{"compound": "TaNb3", "space_group": "Fm-3m", "system": "(110) surface, 11.7 Å film", "method": "WC", "remark": "doubtful: it includes the strain energy of another functional's geometry", "surface energy [J/m2]": 2.38}
{"compound": "AuPt", "space_group": "P4/mmm, tetragonal", "method": "EAM (force field)", "volume [Å³/atom]": 16.0}
{"compound": "rubidium auride", "space_group": "Pm-3m, cubic", "system": "(110) surface, 11.9 Å film", "method": "TPSS", "remark": "doubtful: it includes the strain energy of another functional's geometry", "surface energy [J/m2]": 0.14}
{"compound": "N4Nb2TaZr", "space_group": "P3m1, trigonal", "method": "GGA-PBEsol", "formation energy [eV/atom]": -1.44}
{"compound": "In2PO5", "space_group": "P-1", "method": "GGA-PBE", "calculated band gap [eV]": 2.30}
{"compound": "rutile iridium dioxide", "system": "neutral O self-interstitial, 24-atom cell", "method": "LDA", "density of states within about 0.4 eV of the Fermi level [states/eV per atom]": 0.459}
{"compound": "Bi2In2Ni3", "space_group": "C2/m, monoclinic", "system": "(001) surface, 10.4 Å film", "method": "GGA-PBE", "density of states within about 0.2 eV of the Fermi level [states/eV per atom]": 0.677}
{"compound": "ordered Cd0.5Mg0.5O", "space_group": "R-3m, rhombohedral", "system": "(10-10) surface, 3.6 Å film", "method": "GGA-PBEsol", "surface energy [J/m2]": 1.44}
{"compound": "BrCs2Na2P", "space_group": "P4mm, tetragonal", "method": "GGA-PBE", "lattice constant a [Å]": 5.178, "lattice constant c [Å]": 8.251}
{"compound": "Hf3Se7TaTe", "space_group": "P3m1, trigonal", "system": "Re substitutional on Ta, 1 in 4", "method": "rev-vdW-DF2", "remark": "doubtful: it includes the strain energy of another functional's geometry", "substitution energy [eV]": 1.50}
{"compound": "FeNi3", "space_group": "I4/mmm, tetragonal", "method": "GGA-PBEsol", "volume [Å³/atom]": 10.6, "experiment": "FeNi3 (Pm-3m): volume = 11.14 Å³/atom (diffraction)"}
{"compound": "trigonal selenium", "space_group": "P3_221, trigonal", "system": "substitutional As, 1 in 27", "method": "GGA-PBEsol", "remark": "doubtful", "substitution energy [eV]": 0.16}
{"compound": "ordered W0.5Mo0.5", "space_group": "Pmm2, orthorhombic", "system": "(010) surface, 6.7 Å film", "method": "GGA-PBEsol", "work function [eV]": 4.88}
{"compound": "AsCaFe2P", "space_group": "I4mm, tetragonal", "system": "(100) surface, 7.7 Å film", "method": "GGA-PBE", "remark": "doubtful", "work function [eV]": 3.72}
{"compound": "rutile GeO2", "space_group": "P42/mnm", "system": "(100) surface, 20.1 Å film", "method": "rigid-ion Morse (force field)", "surface energy [J/m2]": 2.10}
{"compound": "AsGa6P3Sb2", "space_group": "Pm, monoclinic", "method": "GGA-PBE", "calculated gap between filled and empty levels [eV]": 0.000}
{"compound": "IrO4Sn", "space_group": "I4_1md, tetragonal", "system": "(110) surface, 9.3 Å film", "method": "GGA-PBEsol", "electron affinity [eV]": 6.17}
{"compound": "ordered BaZr0.5Ti0.5O3", "space_group": "Fm-3m, cubic", "method": "LDA", "volume [Å³/atom]": 13.2}
{"compound": "delafossite CuLaO2", "system": "neutral La monovacancy, 32-atom cell", "method": "GGA-PBEsol", "mean outward shift of the defect site's first shell of neighbours [Å]": 0.320, "largest shift of a host atom [Å]": 0.320}
{"compound": "monoclinic indium monoselenide", "system": "two-dimensional structure, 4 layers", "method": "PBE+D3", "hole mass (harmonic mean over directions) [m_e]": 0.925}
{"compound": "Ge5C", "space_group": "P-1", "system": "neutral C vacancy, 24-atom cell, Ge-rich", "method": "r²SCAN", "remark": "doubtful: it includes the strain energy of another functional's geometry", "formation energy [eV]": 1.66}
{"compound": "nickel disilicide", "space_group": "Fm-3m, cubic", "system": "neutral antisite Si on the Ni sublattice, 24-atom cell, Si-rich", "method": "LDA", "formation energy [eV]": 1.80}
{"compound": "ordered W0.75Mo0.25S0.75Se1.25", "space_group": "P3m1, trigonal", "method": "HSE06@PBE", "calculated widest gap near the Fermi level [eV]": 0.959, "calculated gap between filled and empty levels [eV]": 0.959}
{"compound": "HfSSe", "space_group": "P3m1, trigonal", "system": "Al substitutional on Hf (site 1 of 2), 1 in 8", "method": "PBE+D3(BJ)", "substitution energy [eV]": 2.77}
{"compound": "CdMgO6Zn4", "space_group": "P3m1, trigonal", "system": "neutral antisite Mg on the Zn sublattice (site 4 of 4), 36-atom cell, from the pure elements", "method": "GGA-PBEsol", "formation energy [eV]": -2.46}
{"compound": "HfZr2TiO8", "space_group": "I-42m", "system": "neutral Hf interstitial, 24-atom cell", "method": "LAK", "calculated widest gap near the Fermi level [eV]": 2.919, "calculated gap between filled and empty levels [eV]": 0.255}
{"compound": "Ge2NiPt", "space_group": "P2_1/m, monoclinic", "system": "(010) surface, 3.6 Å film", "method": "GGA-PBE", "density of states within about 0.2 eV of the Fermi level [states/eV per atom]": 0.467}
{"compound": "CuAl2-type NiTa2", "space_group": "I4/mcm, tetragonal", "system": "(101) surface, 5.8 Å film", "method": "PET-OMat-S (machine-learned potential)", "surface energy [J/m2]": 2.66}
{"compound": "Mg3ICl5", "space_group": "P31m", "system": "neutral Cu interstitial, 27-atom cell, from the pure elements", "method": "r2SCAN+rVV10", "remark": "doubtful: it includes the strain energy of another functional's geometry", "formation energy [eV]": 3.75}
{"compound": "MoSSe", "space_group": "P63mc", "system": "sheet, 2 layers", "method": "LDA", "remark": "doubtful", "electron affinity [eV]": 3.69}
{"compound": "BiSbSeTe2", "space_group": "R3m, rhombohedral", "system": "two-dimensional structure, 3 layers", "method": "revPBE+D3(BJ)", "remark": "doubtful", "ionization energy [eV]": 4.60}
{"compound": "lead sesquioxide", "space_group": "Cmcm, orthorhombic", "method": "vdW-DF2", "calculated band gap [eV]": 0.95}